Computed values

At the r²SCAN level, CaTiAs2 [R-3m] shows an unscreened intraband plasma energy of 2.60 eV, an unscreened plasma energy (minimum over polarisation directions) of 2.20 eV, a lowest bulk plasmon energy of 17.00 eV, an opaque-surface solar absorptance α_sol of 57 %, a VLT (10 nm film) of 43 % and a width of the hyperbolic region of 0.00 eV.

According to r²SCAN, Ti5MoGa3 [P63/mcm] has a density of states at the Fermi level of 0.63 per eV per atom.

At the r2SCAN+rVV10 level, Ra3Te2Se [P-3m1] shows a hole effective mass in the ab plane of 0.87 m_0 and a hole effective mass along [001] of 1.2 m_0.

According to r²SCAN, Mg4TiPt5 [P4/mmm] has a shear modulus μ of 64.4 GPa, a tensile modulus of 168 GPa, a Poisson's ratio σ of 0.30, a ρ_calc of 12 g/cm3, a bulk modulus (K) of 143 GPa and a universal anisotropy of 0.88.

At the r²SCAN level, Sr2InGa3 [Fmmm] shows a reflectivity for light of wavelength 450 nm of 39 %, a reflectivity for light of wavelength 550 nm of 40 %, a reflectivity for light of wavelength 633 nm of 53 % and a reflectivity for light of wavelength 650 nm of 53 %.

At the r2SCAN+rVV10 level, Cd2AsCl [Pmma] shows a conduction-band density-of-states effective mass of 0.17 m_0, a 300 K effective density of conduction-band states NC of 1.8e+18 cm^-3, an energy distance from the lowest conduction band to the next of 1.29 eV, an effective mass of holes of 0.58 m_0, a mdh* of 1.0 m_0 and a valence band effective density of states Nv at 300 K of 2.7e+19 cm^-3.

At the r2SCAN+rVV10 shifted to the HSE06 gap level, K2Zr(C2O4)3·2H2O [C2/c] shows a long-wavelength index of refraction of 1.59, a clamped-ion dielectric permittivity ε(∞) of 2.53, a refractive index at 589 nm of 1.61, a birefringence in the long-wavelength limit of 0.107, a birefringence at 589 nm of 0.115 and a V-number of 43.

At the r²SCAN level, TiZnSn [Amm2] shows a bare plasma frequency ωpl of 3.70 eV, a root mean square (RMS) electron velocity on the Fermi surface of 4.63 ×10⁵ m/s, a ρ·λ of 17.9 ×10⁻¹⁶ Ω m², an ωp,min of 3.25 eV, a Drude plasma energy (maximum over directions) of 4.09 eV and a best-axis ρλ of 14.9 ×10⁻¹⁶ Ω m².

According to r2SCAN+rVV10, C16H20Cl2CuN8O6 [P-1] has a N 2p PDOS per atom integrated over occupied states of 3.1, a normalized first moment of the occupied N 2p projected density of states about the VBM of -5.13 eV, a H 1s PDOS per atom integrated over occupied states of 0.6, a normalized first moment of the occupied H 1s projected density of states about the VBM of -5.61 eV, a Cl 3p PDOS per atom integrated over occupied states of 5.6 and a normalized first moment of the occupied Cl 3p projected density of states about the VBM of -1.78 eV.

At the r²SCAN level, Sr3Pd4Ge2 [C2/m] shows an E_f of -0.71 eV atom⁻¹.

At the r²SCAN level, YbPdIn2 [Cmcm] shows an In 5s PDOS per atom integrated over occupied states of 1.0, a DOS-weighted average of E − EF over occupied In 5s states of -5.99 eV, an In 5p PDOS per atom integrated over occupied states of 2.1 and a DOS-weighted average of E − EF over occupied In 5p states of -2.83 eV.

At the r²SCAN level, Cs2AgZn(SCN)5 [Pmn21] shows a volume per atom of 22.7 Å³/atom. When it is measured, the volume is 22.55 Å³/atom (293 K, diffraction).

At the r²SCAN level, Sc4InGeN2 [P-6m2] shows a 11 component of the elastic stiffness tensor in Voigt notation of 228 GPa, a 12 component of the elastic stiffness tensor in Voigt notation of 66.0 GPa, a 13 component of the elastic stiffness tensor in Voigt notation of 60.9 GPa, a 33 component of the elastic stiffness tensor in Voigt notation of 237 GPa and a 44 component of the elastic stiffness tensor in Voigt notation of 79.1 GPa.

At the r2SCAN+rVV10 level, Tl2Ag2HfSe4 [C2/m] shows an electric field gradient Vzz at Tl of -4.88 ×10²¹ V/m², an asymmetry parameter of the electric field gradient at Tl of 0.36, an electric field gradient Vzz at Ag of -1.93 ×10²¹ V/m², an asymmetry parameter of the electric field gradient at Ag of 0.25, an electric field gradient Vzz at Hf of 9.46 ×10²¹ V/m² and an asymmetry parameter of the electric field gradient at Hf of 0.80.

At the r2SCAN+rVV10 level, RaCuCmSe3 [Cmcm] shows an average Bader volume per Ra atom of 30.5 Å³, an average Bader volume per Cu atom of 14.8 Å³, a mean atomic basin volume of curium from Bader analysis of 19.8 Å³ and an average Bader volume per Se atom of 32.4 Å³.

According to r2SCAN+U, CuMnPdO4 [Imma] has a 11 component of the elastic stiffness tensor in Voigt notation of 256 GPa, a 12 component of the elastic stiffness tensor in Voigt notation of 112 GPa, a 13 component of the elastic stiffness tensor in Voigt notation of 123 GPa, a 22 component of the elastic stiffness tensor in Voigt notation of 254 GPa, a 23 component of the elastic stiffness tensor in Voigt notation of 136 GPa and a 33 component of the elastic stiffness tensor in Voigt notation of 227 GPa.